cubic potassium hexaiodorhenate(IV) (Fm-3m) by PBE (remark: not the ground state) => net spin moment 0.3 μB per atom
hexagonal ordered Ta0.5Nb0.5P (P-6m2), at 4 GPa by r²SCAN (remark: without LO-TO splitting) => maximum zone-center phonon frequency (no LO-TO splitting) 410 cm⁻¹
rock-salt silver(I) chloride by PBEsol => density ρ 5.905 g/cm³, average distance from each atom to its closest neighbor 2.721 Å, lattice parameter along the a axis 5.442 Å, ⟨dNN⟩ (Cl site, 6-fold coordination) 2.721 Å; vs lab value: density 5.56 g/cm³ (single crystal, 293 K), a = 5.54 Å
tetragonal TiLi2GeO5 (P4/nmm) by HSE06 => computed energy band gap 5.5 eV
GeGa2S4 (R-3m), at 8 GPa by rev-vdW-DF2 => mean atomic volume 17 Å^3/atom
half-Heusler NiLuSb (F-43m), +3.6% biaxial (111) strain at constant perpendicular cell length by PBEsol (remark: doubtful: the gap is so narrow that the bands may be crossed or inverted) => computed energy band gap 0.0 eV
tetragonal AlCuPt2 (P4/mmm), +2.4% axial strain in the [001] direction by LDA => mean atomic volume 13 Å^3/atom
tetragonal ordered In0.5Al0.5N (I-42d) by PBEsol => total-energy difference E − E_P-6m2 -337.0 meV per atom
tetragonal NiCo3Si8 (I4/mmm), (001)-plane biaxial strain: +2% by PBE => lattice parameter along the a axis 5.495 Å, lattice parameter c 10.49 Å, density ρ 4.823 g/cm³, average distance from each atom to its closest neighbor 2.337 Å, shortest bond length from Co to its first coordination sphere 2.334 Å, maximum distance from Co to its first-shell neighbors 2.339 Å
trigonal Cr2V3Sr5O15 (P-3m1) by PBE+U => lattice parameter along the a axis 5.590 Å, lattice parameter c 11.51 Å
trigonal Pb2GeSe3 (P3m1), 17% unlike-species pairs, P3m1 ordering by PBEsol => mean atomic volume 26 Å^3/atom
willemite-II silicon nitride, at 4 GPa by GFN1-xTB (tight binding) => mean atomic volume 10 Å^3/atom; vs lab value: Si3N4 (P63/m) at ambient pressure: volume 10.40 Å³/atom (295 K, diffraction)
B20 cobalt monosilicide, (001)-plane biaxial strain: -1% by GFN1-xTB (tight binding) (remark: without LO-TO splitting) => maximum zone-center phonon frequency (no LO-TO splitting) 430 cm⁻¹; vs lab value: unstrained CoSi (P213): highest zone-centre phonon 420 cm⁻¹ (single crystal, infrared reflectivity)
hexagonal CoRe6Mo (P-6m2), (11-20)-plane biaxial strain: +2% by PBEsol (remark: doubtful: the average over energy may be far from the value at the Fermi level itself, and can even change the other way) => N(E) within ~0.2 eV of EF 0.890 states/eV per atom
cubic MoTa (Pm-3m), applied [001]–[110] shear of +3.6% by PET-OMat-S (machine-learned potential) => lowest ω_opt(Γ) (< 0 if imaginary) 217.4 cm⁻¹
monoclinic SiGeP2O (P21) by r²SCAN => me* 0.43 m_e
tetragonal Fe2Ti2Ba2As4O (I4/mmm), (001)-plane biaxial strain: +2.4% by CHGNet 0.3.0 (machine-learned potential) => E_strained − E_unstrained 5.567 meV per atom, mean biaxial stress (tension positive) 1.746 GPa
trigonal hafnium orthosilicate (P-3m1), in the GeSiO4 lattice by HSE06@PBE => computed energy band gap 5.4 eV; vs lab value: unstrained HfSiO4 (amorphous): band gap 6.0 eV
ZrTiPb2 (Pmma), +2% uniaxial strain along [100] by PET-OMat-S (machine-learned potential) => E_strained − E_unstrained 0.780 meV per atom, uniaxial stress σ (positive in tension) 0.562 GPa
Mg2Hg3SeTe4 (R3m) by vdW-DF-cx => mean atomic volume 33 Å^3/atom
rhombohedral AlBiO3 (R-3c) by revPBE+D3(BJ) => mean atomic volume 11 Å^3/atom
monoclinic AlB5P6 (Cm), +1.6% axial strain in the [100] direction by PBE => lattice parameter along the a axis 5.870 Å, lattice constant b 9.986 Å, lattice parameter c 5.775 Å, density ρ 2.785 g/cm³, average distance from each atom to its closest neighbor 2.007 Å, shortest bond length from P to its first coordination sphere 1.960 Å
tetragonal ReCrO6 (P4/mmm), at 10 GPa by LDA => DOS at EF 0.296 states/eV per atom
trigonal strontium cerate (P3m1) by PBE => directionally averaged hole effective mass (harmonic mean) 3.110 m_e